First-principles data

tetragonal AuFeY$_2$ (P4/mmm, No. 123), (001) in-plane biaxial strain of +0.75% by r2SCAN => theoretical band gap 0.0 eV
rhombohedral C$_3$W$_4$ (R-3m, No. 166) by PBEsol => DOS near E$_F$ (about ±0.2 eV) 0.465 states/eV per atom, G$_{VRH}$ 151.6 GPa, polycrystalline Young's modulus (Hill) 397.0 GPa, elastic constant C$_{11}$ 535.6 GPa, elastic constant C$_{12}$ 180.9 GPa, elastic constant C$_{13}$ 290.9 GPa
tetragonal Cd$_2$MgO$_5$Zn$_2$ (I-4m2, No. 119) by r2SCAN => E$_{form}$ -1.7 eV per atom
monoclinic Se$_4$SnTa$_2$ (C2/m, No. 12) by PBEsol => density ρ 8.448 g/cm³, mean nearest-neighbour distance 2.664 Å, lattice parameter a 15.40 Å, cell length b 3.454 Å, c lattice constant 6.209 Å, lattice angle β of the conventional cell 108.6 deg
trigonal Al$_5$InN$_6$ (P3m1, No. 156), (0001) in-plane biaxial strain of -3% by r2SCAN => atomic volume 11 Å3/atom
tetragonal Al$_3$Co$_3$W$_2$ (P4mm, No. 99) by EAM (force field) (remark: doubtful: it relaxed to a cell whose proportions differ from the given one's by over 8%; without LO-TO splitting) => ω$_{max}$(Γ) 294 1/cm
Ta4IrCu3Al4 (Amm2), at 10 GPa by PBEsol => DOS near E$_F$ (about ±0.4 eV) 0.557 states/eV per atom
GaAlPAs (P3m1), +3% biaxial strain in the (0001) plane, other dimensions held by WC => hole effective mass (harmonic mean over directions) 0.180 m₀, E$_{strained}$ − E$_{unstrained}$ 22.24 meV per atom, average of the two in-plane principal stresses (tension taken as positive) 5.093 GPa
cubic BaO$_3$Ti (Pm-3m, No. 221) by TM => atomic volume 13 Å3/atom [experiment: volume = 12.89 Å³/atom (diffraction)]
tetragonal CHfN$_3$Ti$_3$ (P4/mmm, No. 123), +1.5% uniaxial deformation along [110] by r2SCAN+SOC => theoretical band gap 0.0 eV
rhombohedral AlInN$_5$Sc$_3$ (R3m, No. 160), pressure: 4 GPa by r2SCAN => theoretical lowest direct bandgap 2.037 eV
BiInO3 (Pna21), +0.75% biaxial strain in the (100) plane by HSE06 => theoretical band gap 4.2 eV
tetragonal BaCaMnO$_4$ (I4mm, No. 107), +1.5% axial strain along [001] at fixed cross-section by r2SCAN => maximum atom-resolved spin moment 2.567 Bohr magnetons
trigonal ordered SnS$_{0.5}$Te$_{1.5}$ (P-3m1, No. 164) by SOGGA (remark: doubtful: it includes the strain energy of another functional's geometry) => E$_{form}$ -0.2 eV per atom
rhombohedral Co$_2$PdSc$_4$Zn (R-3m, No. 166), collinear AFM, moments changing sign from one (0001) plane to the next by PBEsol => lattice parameter a 4.493 Å, c lattice constant 22.10 Å, density ρ 6.053 g/cm³, mean nearest-neighbour distance 2.750 Å
tetragonal CLaOs$_2$Zn$_2$ (P4/mmm, No. 123) by PET-OMat-S (machine-learned potential) => atomic volume 16 Å3/atom